Computed values

1. scandium indium nitride (ScInN$_2$) (R-3m, no. 166): DFT-LDA volume per atom 12 A^3/atom
2. CdPSe$_3$ (R-3, no. 148), -1% biaxial strain in the (0001) plane: PET-OMAD-S+D3(BJ) (machine-learned potential) volume per atom 22 A^3/atom
3. potassium lanthanum titanium oxide (KLaTi$_2$O$_6$) (P4/mmm, no. 123), +2.4% shear strain between [100] and [001]: DFT (PBEsol) average nearest-neighbor distance ⟨d$_{NN}$⟩ 2.085 Å, minimum first-shell distance around La 2.624 Å, longest La–X distance (X = first-shell neighbor) 2.748 Å
4. Sr$_4$Cl$_5$F$_3$ (P-43m, no. 215): r2SCAN meta-GGA ΔH$_f$ -3.2 eV/atom
5. WMoS$_2$Se$_2$, 2D sheet, +2.25% biaxial strain in its plane: HSE06@PBE calculated minimum direct band gap 1.784 eV
6. HfZr3Se8 (Pmmm): DFT (PBEsol) ΔH$_f$ -1.0 eV/atom
7. diopside (CaMgSi2O6) (C2/c): DFT-LDA lowest ω$_{opt}$(Γ) (< 0 if imaginary) 118.6 cm-1, direction-averaged optical dielectric constant 3.056, static refractive index n(0) averaged over directions 1.748; vs measured: refractive index 1.695 (powder, white light)
8. cesium potassium indium iodide (Cs$_2$KInI$_6$) (Fm-3m, no. 225), +2.4% biaxial strain in the (001) plane, other dimensions held: r2SCAN meta-GGA average nearest-neighbor distance ⟨d$_{NN}$⟩ 3.283 Å, minimum first-shell distance around K 3.344 Å, longest K–X distance (X = first-shell neighbor) 3.445 Å
9. lead cadmium telluride (PbCdTe$_2$) (R3m, no. 160): PET-OMat-S (machine-learned potential) ΔH$_f$ -0.3 eV/atom
10. hafnium platinum nickel silicide (Hf$_2$PtNiSi$_2$) (P2$_1$/m, no. 11): SevenNet-l3i5 (machine-learned potential) ΔH$_f$ -1.0 eV/atom
11. Al13Os4 (C2/m): SCAN volume per atom 15 A^3/atom
12. scheelite-type yttrium vanadate: PBE+U (remark: doubtful) effective mass of electrons 2.25 m₀
13. BaPbGe$_2$O$_6$ (P4/mmm, no. 123): MACE-MPA-0 (machine-learned potential) (remark: without LO-TO splitting) maximum zone-center phonon frequency (no LO-TO splitting) 597 cm-1
14. cubic Sr2CdWO6: DFT (PBEsol) mass density 6.777 g cm⁻³, average nearest-neighbor distance ⟨d$_{NN}$⟩ 2.140 Å, a 8.224 Å, mean distance between the cadmium site and the 6 closest atoms 2.200 Å
15. lithium tantalum niobium oxide (Li$_2$TaNbO$_6$) (C2, no. 5), +3.6% uniaxial strain along [010], other dimensions held: DFT (PBEsol) calculated minimum direct band gap 3.716 eV
16. magnesium tin sulfide (MgSnS$_2$), 2D sheet, +2% uniaxial strain along a shortest lattice vector: DFT-LDA effective mass of electrons 0.27 m₀
17. hafnium titanium silicide (HfTiSi$_2$) (Cmmm, no. 65): DFT (PBE) ΔH$_f$ -0.5 eV/atom
18. Rb4Ca3CdCl12 (Im-3m), +1.5% uniaxial strain along [001]: DFT (PBEsol) effective mass of electrons 0.46 m₀
19. barium zirconium niobium oxide (Ba$_2$ZrNbO$_6$) (P4/mmm, no. 123): r2SCAN meta-GGA ΔH$_f$ -3.4 eV/atom
20. Ga2AlN3 (P-3m1), at 8 GPa: WC effective mass of electrons 0.29 m₀
21. zirconium titanium tin sulfide (ZrTiSn$_2$S$_8$) (C2/m, no. 12), -1.2% biaxial strain in the (001) plane: r2SCAN meta-GGA strain-induced change in total energy 2.401 meV/atom, avg. in-plane stress (+ = tension) -1.337 GPa
22. CdHgSeTe (R3m, no. 160): DFT (PBE) ΔH$_f$ -0.4 eV/atom
23. Fe-Co-Pt-Ni compound FeCoPtNi (Pmmm, no. 47): DFT (PBE) a 3.641 Å, lattice parameter b 3.656 Å, c-axis length 3.741 Å, mass density 12.29 g cm⁻³, average nearest-neighbor distance ⟨d$_{NN}$⟩ 2.580 Å, minimum first-shell distance around Pt 2.580 Å
24. cobaltosic oxide (Fd-3m, no. 227): vdW-DF-cx (remark: not the ground state) magnetization M 0.4 Bohr magnetons per atom